Computed values

Calculations on CaPt3Ga4 [P4/mmm] with r²SCAN yield a V/N of 18.5 Å3/atom.

Calculations on FeIr2Zn [C2/m] with r²SCAN yield a V/N of 13.7 Å3/atom.

With r2SCAN+rVV10, we obtain for Rb2ZrBr4F2 [C2/m] a V/N of 29.4 Å3/atom.

With r2SCAN+U, we obtain for Ag2CuNiF6 [P21/c] a V/N of 12.2 Å3/atom.

With r²SCAN, we obtain for Sc5MgGa4 [P4/mmm] a V/N of 19.4 Å3/atom.

Calculations on Mo2PdPt3 [Pmm2] with r²SCAN yield a V/N of 15.0 Å3/atom.

Calculations on VCoPt6 [P4/mmm] with r²SCAN yield a V/N of 14.6 Å3/atom.

With r²SCAN, we obtain for La2Rh3IrP4 [P-4m2] a V/N of 16.9 Å3/atom.

Calculations on Sr3Zn3Ga8 [Immm] with r²SCAN yield a V/N of 20.4 Å3/atom.

With r²SCAN, we obtain for CsTmP4O12·6H2O [C2/c] a V/N of 11.0 Å3/atom. Measurements on it find a volume of 11.15 Å³/atom (diffraction).

With r²SCAN, we obtain for BaCaBe2(BO3)2F2 [P-3c1] a V/N of 10.9 Å3/atom.

With r²SCAN, we obtain for Rb4RhO4 [I4/m] a V/N of 20.9 Å3/atom.